DFT results

GGA-PBE gives orthorhombic CuFe2S3 a cell parameter a of 6.250 Å, a b lattice parameter of 10.941 Å and a c lattice constant of 6.338 Å. In the lab, CuFe2S3 (Pnma) shows a = 6.234, b = 11.12, c = 6.468 Å (X-ray focusing powder camera, on the paper's own axes).
PBE+D3 predicts that spinel LiTi2O4 has a cell parameter a of 8.361 Å. Measurements on it find a = 8.391 Å (diffraction).
SCAN predicts that Pb3Bi(PO4)3 (#9) has a cell parameter a of 10.388 Å, a b lattice parameter of 14.665 Å, a c lattice constant of 8.992 Å and a β of 125.22 degrees.
GGA-PBE gives Rh2TiSn (I4/mmm) a cell parameter a of 4.146 Å and a c lattice constant of 7.379 Å.
r2SCAN+rVV10 gives Na2Ti3O7 (sodium trititanate) (#11) a cell parameter a of 8.510 Å, a b lattice parameter of 3.778 Å, a c lattice constant of 9.102 Å and a β of 101.77 degrees.
rev-vdW-DF2 predicts that 2-manganese tetraphosphide has a cell parameter a of 5.108 Å, a b lattice parameter of 5.824 Å, a c lattice constant of 5.856 Å, an interaxial angle alpha of 107.27 degrees, a β of 115.92 degrees and a γ of 93.90 degrees. Experimentally, MnP4 (P-1) has a = 5.861, b = 5.104, c = 5.836 Å (diffraction, on the paper's own axes).
GGA-PBEsol predicts that Ba2BiFeS5 (Pnma) has a cell parameter a of 11.931 Å, a b lattice parameter of 8.847 Å and a c lattice constant of 8.568 Å. When it is measured, a = 12.096, b = 8.893, c = 8.824 Å (orthorhombic Pnma, powder, 300 K, synchrotron XRPD Rietveld, on the paper's own axes).
PBE0 gives FeGa3 (P42/mnm) a cell parameter a of 6.184 Å and a c lattice constant of 6.455 Å. Experimentally, it has a = 6.267, c = 6.56 Å (tetragonal, powder XRD).
r2SCAN+D3 gives Cs2SnP2Se6 (#14) a cell parameter a of 10.096 Å, a b lattice parameter of 12.803 Å, a c lattice constant of 11.318 Å and a β of 94.36 degrees.
GGA-PBE predicts that K2CuNbS4 (#70) has a cell parameter a of 5.576 Å, a b lattice parameter of 13.399 Å and a c lattice constant of 23.555 Å. Measurements on it find a = 5.585, b = 13.132, c = 23.126 Å (diffraction, on the paper's own axes).
rev-vdW-DF2 gives BGO (bismuth germanate) a cell parameter a of 10.557 Å. Measurements on it find a = 10.52 Å.
r²SCAN predicts that orthorhombic platinum monogermanide has a cell parameter a of 5.775 Å, a b lattice parameter of 3.723 Å and a c lattice constant of 6.142 Å. In the lab, it shows a = 5.732, b = 3.701, c = 6.088 Å (diffraction, on the paper's own axes).
revPBE predicts that half-Heusler TiPtSn has a cell parameter a of 6.261 Å. Measurements on TiPtSn (F-43m) find a = 6.16 Å (diffraction).
GGA-PBEsol predicts that AlOCl (aluminum oxychloride) (#59) has a cell parameter a of 3.139 Å, a b lattice parameter of 3.638 Å and a c lattice constant of 8.344 Å. In the lab, it shows a = 3.61, b = 3.62, c = 7.67 Å (diffraction, on the paper's own axes).
AM05 predicts that Cu12Sb4S13 (I-43m) has a cell parameter a of 10.203 Å. As measured, it has a = 10.34 Å (tetrahedrite).
optB86b-vdW predicts that spinel tin nitride (#227) has a cell parameter a of 9.091 Å. Measurements on Sn3N4 (Fd-3m) find a = 9.037 Å (powder, neutron diffraction).
BLYP predicts that KBO2 (potassium metaborate) (#167) has a cell parameter a of 12.943 Å and a c lattice constant of 7.701 Å. Experimentally, KBO2 (R-3c) has a = 12.77, c = 7.35 Å.
BLYP gives melonite (nickel ditelluride) a cell parameter a of 3.962 Å and a c lattice constant of 5.931 Å. In experiments on NiTe2 (P-3m1), a = 3.869, c = 5.308 Å (melonite, cadmium iodide type).
vdW-DF-cx predicts that Na2Te (Fm-3m) has a cell parameter a of 7.321 Å. Experiment gives it a = 7.31 Å (fluorite, X-ray diffraction).
HSEsol predicts that triclinic silver dimolybdate has a cell parameter a of 5.989 Å, a b lattice parameter of 7.565 Å, a c lattice constant of 7.610 Å, an interaxial angle alpha of 111.80 degrees, a β of 92.94 degrees and a γ of 111.67 degrees. When Ag2Mo2O7 (P-1) is measured, a = 6.097, b = 7.507, c = 7.678 Å (295 K, powder XRD, on the paper's own axes).
r2SCANh gives InSb2S4Cl (C2/m) a cell parameter a of 20.307 Å, a b lattice parameter of 3.849 Å, a c lattice constant of 11.808 Å and a β of 119.07 degrees. Experiment gives it a = 19.877, b = 3.852, c = 11.484 Å (293 K, X-ray diffraction, on the paper's own axes).
revPBE predicts that tetragonal ADA (ammonium dihydrogen arsenate) has a cell parameter a of 7.556 Å and a c lattice constant of 8.918 Å. Experimentally, it has a = 7.702, c = 7.715 Å (diffraction).
RPBE predicts that PbF2 (lead fluoride) (#225) has a cell parameter a of 6.099 Å. Measurements on PbF2 (Fm-3m) find a = 5.954 Å (fluorite or antifluorite type).
HSE gives Cd12Ge17B8O58 (#81) a cell parameter a of 14.982 Å and a c lattice constant of 4.714 Å. When Cd12Ge17B8O58 (P-4) is measured, a = 14.928, c = 4.697 Å (293 K, diffraction).